DFT results

* MgZrTeO6 [P312]: PET-MAD-S 1.6+D3(BJ) (machine-learned potential) (remark: without LO-TO splitting) ω_max(Γ) 681 cm⁻¹
* hexagonal-diamond Ge [P63/mmc], +4.5% shear strain between [0001] and [11-20]: DFT (LDA) (remark: without LO-TO splitting) ω_max(Γ) 291 cm⁻¹; vs experiment: unstrained Ge (4-layer polytype, P63/mmc): highest zone-centre phonon = 299 cm⁻¹ (powder, Raman)
* SnGe3S8 [C2/m]: r²SCAN+D3(BJ)-ATM+SOC volume per atom 20.8 Å^3/atom
* Ag10InSn [C2/m], -1.5% biaxial strain in the (001) plane: DFT-HSE06 density of electronic states g(E) within roughly 0.4 eV on either side of the Fermi level 0.240 states/eV per atom, direction-averaged in-plane stress σip (positive for tension) -0.454 GPa
* rock salt tantalum carbide [Fm-3m], strained +2.25% in shear between [001] and [110]: HSE12s density of electronic states g(E) within roughly 0.2 eV on either side of the Fermi level 0.257 states/eV per atom, avg. Fermi velocity vF 11.66 10⁵ m/s, strain energy 3.778 meV per atom, shearing stress 4.972 GPa
* CdLi2SiSe2Te2 [Fmm2]: DFT (LDA) volume per atom 25.3 Å^3/atom
* NiPdSr [Imma]: DFT (LDA) (remark: doubtful: it includes the strain energy of another functional's geometry) formation energy per atom -0.33 eV/atom
* Ga4Zn2InMgBa2 [C222], (001) plane strained biaxially by -1.5%: r²SCAN+rVV10+SOC volume per atom 22.8 Å^3/atom
* RbK3Cs4Te4 [P-43m]: GW (G0W0@HSE06) computed E_gap 3.40 eV
* GaInPAs [Pmm2], ε_[001] = -3.6%, uniaxial: DFT-HSE06 computed Eg (direct) 1.240 eV
* SnCl3Br [Pmn21], under 4.5 GPa pressure: r²SCAN+D3(BJ) (remark: without LO-TO splitting) ω_max(Γ) 402 cm⁻¹
* PdBaO3 [C2/m]: DFT (LDA) formation energy per atom -1.77 eV/atom
* VAg3S2Se2 [Cmm2]: DFT-r2SCAN computed E_gap 0.77 eV
* ZrIn2ZnN4 [I-4]: r²SCAN+D3(BJ) lowest ω_opt(Γ) (< 0 if imaginary) 131.7 cm⁻¹, ε∞ (isotropic average) 6.606, mean long-wavelength refractive index 2.570
* KNaLi2Be4P4 [C2/m]: vdW-DF2 volume per atom 17.2 Å^3/atom
* Ga5NP4 [I-4]: DFT-r2SCAN hole effective mass (harmonic mean over directions) 0.286 m0
* TaSi [I41/amd]: mBEEF density of electronic states g(E) within roughly 0.2 eV on either side of the Fermi level 0.632 states/eV per atom, avg. Fermi velocity vF 5.111 10⁵ m/s
* WAl2Ba3O9 [P-3m1]: r²SCAN+D3(BJ) (remark: doubtful) electron band mass 1.41 m0
* lead telluride [P63/mmc], ε_[11-20] = -0.8%, uniaxial: GFN1-xTB (tight binding) (remark: without LO-TO splitting) ω_max(Γ) 163 cm⁻¹; vs experiment: unstrained PbTe (rocksalt, Fm-3m): highest zone-centre phonon = 25.81 cm⁻¹ (single crystal, 100 K, inelastic neutron scattering)
* TlLaO3 [P63/mmc]: GAM ε∞ (isotropic average) 5.248, mean long-wavelength refractive index 2.291, refractive index difference ne − no -0.007
* NbTaTi [I4mm]: PET-OMat-S (machine-learned potential) lowest ω_opt(Γ) (< 0 if imaginary) 137.6 cm⁻¹
* Pt2WMg [P4/mmm]: DFT (LDA) volume per atom 15.0 Å^3/atom
* Al3InP3Sb [R3m]: DFT-HSE06 electron band mass 0.33 m0
* Al2FeMn [P4/mmm], ε_biax = +2% in the (100) plane, all other strains zero: DFT-PBEsol net magnetization 0.63 μB per atom; vs experiment: unstrained Al2FeMn (alloy, Pm-3m): saturation moment per atom = 0.4725 μB (5 K, vibrating sample magnetometry)
* La2Pd2PBiO2 [P4mm]: DFT-r2SCAN lattice parameter a 4.235 angstrom, lattice parameter c 8.832 angstrom, density 7.996 g/cm^3, ⟨dNN⟩ 2.431 angstrom
* Ni2LiAsP [Cmcm]: DFT-PBEsol aggregate compressional wave velocity VP 5.205 km s⁻¹, polycrystalline transverse sound velocity 2.346 km s⁻¹, θD from the mean sound velocity 328.6 K
* Nb3HfC2N2 [Pmmm]: DFT-PBEsol density of electronic states g(E) within roughly 0.2 eV on either side of the Fermi level 0.382 states/eV per atom, Hill shear modulus 181.5 GPa, Young's modulus E in the Hill approximation 452.7 GPa, ν (Hill average) 0.247, aggregate compressional wave velocity VP 7.508 km s⁻¹, polycrystalline transverse sound velocity 4.350 km s⁻¹
* Zn4STe3 [I-42m]: DFT-r2SCAN volume per atom 26.1 Å^3/atom
* Pt2Zr2S2Te5Se [Cm]: HSE06+D3(BJ) density of electronic states g(E) within roughly 0.4 eV on either side of the Fermi level 0.181 states/eV per atom
* Ga2NiZr6 [P-62m]: WC density of electronic states g(E) within roughly 0.2 eV on either side of the Fermi level 1.112 states/eV per atom
* Al4Ag4S5O3 [P1]: DD-RSH-CAM computed E_gap 2.80 eV
* Al4HgCu [P4/mmm]: r²SCAN+SOC (remark: doubtful: the cell and its end members may not have kept one structure) E_mix (ref. HgAl2 and CuAl2, both Fm-3m) -13.20 meV per atom